Computed values

TiHfGe2Si2 (space group F222), +2.4% equibiaxial strain in (001) / DFT (PBE) / cell length a 5.165 angstrom / unit-cell parameter b 8.834 angstrom / cell length c 8.819 angstrom / density 7.061 g/cm³ / average nearest-neighbor distance 2.652 angstrom / shortest Hf–X distance (X in the first shell) 2.672 angstrom
TiSSe (space group P-3m1) / PBE+D3(BJ) / cell length a 3.412 angstrom / cell length c 11.40 angstrom / density 4.589 g/cm³ / average nearest-neighbor distance 2.476 angstrom / shortest Ti–X distance (X in the first shell) 2.423 angstrom / distance from Ti to its farthest first-shell neighbor 2.528 angstrom
Si3H (space group P-3m1), +2% biaxial strain in the (0001) plane / rev-vdW-DF2 / cell length a 3.930 angstrom / cell length c 11.12 angstrom / density 1.903 g/cm³ / average nearest-neighbor distance 1.943 angstrom / shortest Si–X distance (X in the first shell) 1.505 angstrom / distance from Si to its farthest first-shell neighbor 2.398 angstrom
half-Heusler SnCuMg / DFT (PBEsol) / cell length a 6.153 angstrom / density 5.891 g/cm³ / average nearest-neighbor distance 2.664 angstrom; vs experiment: a = 6.22 Å
Ni2TiHfSi4 (space group Pm), -1% uniaxial deformation along [100] / DFT (PBE) / cell length a 5.860 angstrom / unit-cell parameter b 2.931 angstrom / cell length c 6.689 angstrom / density 6.594 g/cm³ / average nearest-neighbor distance 2.425 angstrom / shortest Hf–X distance (X in the first shell) 2.676 angstrom
MoW2O9 (space group P4/mmm) / DFT (r2SCAN) / cell length a 3.803 angstrom / cell length c 11.41 angstrom / density 6.114 g/cm³ / average nearest-neighbor distance 1.900 angstrom
AlHf4SiC2 (space group Pm), at 20 GPa / DFT (PBEsol) / cell length a 4.858 angstrom / unit-cell parameter b 3.143 angstrom / cell length c 7.371 angstrom / density 11.84 g/cm³ / average nearest-neighbor distance 2.231 angstrom
Ni2Fe4C (space group Fd-3m) / DFT (PBE) / cell length a 10.57 angstrom
PtFeGe2 (space group P21), -1.2% equibiaxial strain in (001) / DFT (PBE) / cell length a 4.733 angstrom / unit-cell parameter b 4.653 angstrom / cell length c 5.420 angstrom / density 11.03 g/cm³ / average nearest-neighbor distance 2.450 angstrom / shortest Fe–X distance (X in the first shell) 2.427 angstrom
KNaNb2O6 (space group R3) / DFT (PBE) / cell length a 5.449 angstrom / cell length c 16.89 angstrom / density 3.944 g/cm³ / average nearest-neighbor distance 2.034 angstrom; vs experiment: K0.5Na0.5NbO3 (alloy, Amm2): density = 4.46 g/cm³ (hot-pressed, dense ceramic)
Fe17Er2C (space group C2/m) / DFT (PBE) / cell length a 9.577 angstrom / unit-cell parameter b 8.558 angstrom / cell length c 6.375 angstrom / lattice parameter β (conventional cell) 99.40 °
L12 In3Sc / DFT (r2SCAN) / cell length a 4.497 angstrom / density 7.109 g/cm³ / average nearest-neighbor distance 3.180 angstrom / shortest In–X distance (X in the first shell) 3.180 angstrom / distance from In to its farthest first-shell neighbor 3.180 angstrom; vs experiment: a = 4.477 Å (Cu3Au type)
KSrTiBiO6 (space group F-43m) / DFT (PBE) / cell length a 8.165 angstrom / density 5.853 g/cm³ / average nearest-neighbor distance 2.169 angstrom
NiCu2Al (space group R-3m) / DFT (PBEsol) / cell length a 2.609 angstrom / cell length c 24.33 angstrom / density 7.394 g/cm³ / average nearest-neighbor distance 2.506 angstrom
Ir4KO8 (space group I4/m), -1% equibiaxial strain in (001) / DFT (PBE) / cell length a 9.981 angstrom / cell length c 3.226 angstrom / density 9.673 g/cm³ / average nearest-neighbor distance 2.069 angstrom / shortest Ir–X distance (X in the first shell) 1.963 angstrom / distance from Ir to its farthest first-shell neighbor 2.081 angstrom; vs experiment: unstrained Ir4KO8 (I4/m): a = 10.049, c = 3.15 Å (110 K, diffraction)
ZrTiSi2 (space group P21/m) / DFT (PBE) / cell length a 5.183 angstrom / unit-cell parameter b 3.723 angstrom / cell length c 6.811 angstrom / density 4.935 g/cm³ / average nearest-neighbor distance 2.550 angstrom / lattice parameter β (conventional cell) 91.18 °
NiMnBAs (space group Pm), at 6 GPa / DFT (PBEsol) / cell length a 5.324 angstrom / unit-cell parameter b 2.958 angstrom / cell length c 5.780 angstrom / density 7.675 g/cm³ / average nearest-neighbor distance 2.117 angstrom / mean radius of the first coordination shell around the manganese site 2.091 angstrom
CoGe2 (cobalt digermanide) (space group Cmce) / DFT (PBEsol) / cell length a 10.78 angstrom / unit-cell parameter b 5.596 angstrom / cell length c 5.598 angstrom / density 8.032 g/cm³ / average nearest-neighbor distance 2.444 angstrom / shortest Ge–X distance (X in the first shell) 2.440 angstrom; vs experiment: CoGe2 (face-centered orthorhombic): density = 7.5 g/cm³
AuLi2KO2 (space group I4mm) / DFT (PBE) / cell length a 3.916 angstrom / cell length c 11.63 angstrom / density 5.250 g/cm³ / average nearest-neighbor distance 2.123 angstrom
In3PAsSb (space group P3m1) / DFT (PBEsol) / cell length a 4.351 angstrom / cell length c 10.70 angstrom / density 5.416 g/cm³ / average nearest-neighbor distance 2.620 angstrom
VGeSi (space group F222), +0.8% equibiaxial strain in (010) / DFT (PBE) / cell length a 4.722 angstrom / unit-cell parameter b 8.237 angstrom / cell length c 8.614 angstrom / density 6.013 g/cm³ / average nearest-neighbor distance 2.542 angstrom / shortest Ge–X distance (X in the first shell) 2.534 angstrom
15R-carborundum, -1.2% equibiaxial strain in (0001) / DFT (PBEsol) / cell length a 3.043 angstrom / cell length c 37.89 angstrom / density 3.286 g/cm³ / average nearest-neighbor distance 1.869 angstrom / shortest C–X distance (X in the first shell) 1.868 angstrom / distance from C to its farthest first-shell neighbor 1.892 angstrom; vs experiment: unstrained SiC (15R, R3m): a = 3.08, c = 37.801 Å, density = 3.21 g/cm³
wurtzite indium mononitride (space group P63mc) / DFT (PBE) / cell length a 3.584 angstrom / cell length c 5.796 angstrom / density 6.634 g/cm³ / average nearest-neighbor distance 2.186 angstrom; vs experiment: a = 3.533, c = 5.693 Å (hexagonal), density = 6.81 g/cm³ (298 K)
ordered Mg0.6Zn0.4O (space group R-3m) / DFT (PBEsol) / cell length a 3.000 angstrom / cell length c 36.53 angstrom / density 4.962 g/cm³ / average nearest-neighbor distance 2.109 angstrom / shortest Mg–X distance (X in the first shell) 2.100 angstrom / distance from Mg to its farthest first-shell neighbor 2.116 angstrom
HfWZr2Si4 (space group Pm), -2% uniaxial strain along [010] / DFT (PBEsol) / cell length a 5.160 angstrom / unit-cell parameter b 3.691 angstrom / cell length c 6.757 angstrom / density 8.479 g/cm³ / average nearest-neighbor distance 2.528 angstrom / shortest Hf–X distance (X in the first shell) 2.681 angstrom
Sb4As3I3 (space group Cm), +1.5% uniaxial strain along [001] / PBE+D3(BJ) / cell length a 20.96 angstrom / unit-cell parameter b 4.067 angstrom / cell length c 7.158 angstrom / density 5.985 g/cm³ / average nearest-neighbor distance 2.857 angstrom / shortest I–X distance (X in the first shell) 3.047 angstrom
NbGaC2 (space group P63mc) / DFT (PBEsol) / cell length a 3.455 angstrom / cell length c 10.29 angstrom / density 5.826 g/cm³ / average nearest-neighbor distance 2.024 angstrom
dolomite MgCaC2O6 / DFT (PBEsol) / cell length a 4.818 angstrom / cell length c 15.85 angstrom / density 2.882 g/cm³ / average nearest-neighbor distance 1.480 angstrom / shortest Ca–X distance (X in the first shell) 2.369 angstrom / distance from Ca to its farthest first-shell neighbor 2.369 angstrom; vs experiment: a = 4.81, c = 16.01 Å (dolomite), density = 2.9 g/cm³ (dolomite, 298 K, approximate)
Ni (nickel) (space group Fm-3m) / DFT (PBEsol) / cell length a 3.467 angstrom / density 9.358 g/cm³ / average nearest-neighbor distance 2.451 angstrom; vs experiment: a = 3.524 Å (fcc), density = 8.9 g/cm³ (fibre)
LaY (space group P-6m2) / DFT-LDA / cell length a 3.560 angstrom / cell length c 5.726 angstrom / density 6.020 g/cm³ / average nearest-neighbor distance 3.524 angstrom / shortest Y–X distance (X in the first shell) 3.524 angstrom / distance from Y to its farthest first-shell neighbor 3.560 angstrom
Mg4As2O9 (space group P-3c1) / DFT (PBE) / cell length a 5.068 angstrom / cell length c 13.71 angstrom / density 4.258 g/cm³ / average nearest-neighbor distance 1.902 angstrom / shortest Mg–X distance (X in the first shell) 2.034 angstrom / distance from Mg to its farthest first-shell neighbor 2.232 angstrom
ordered Sn0.5Ge0.5O2 (space group Cmmm), -1% equibiaxial strain in (001) / DFT (PBE) / cell length a 6.462 angstrom / unit-cell parameter b 6.579 angstrom / cell length c 3.108 angstrom / density 6.418 g/cm³ / average nearest-neighbor distance 1.942 angstrom / shortest O–X distance (X in the first shell) 1.889 angstrom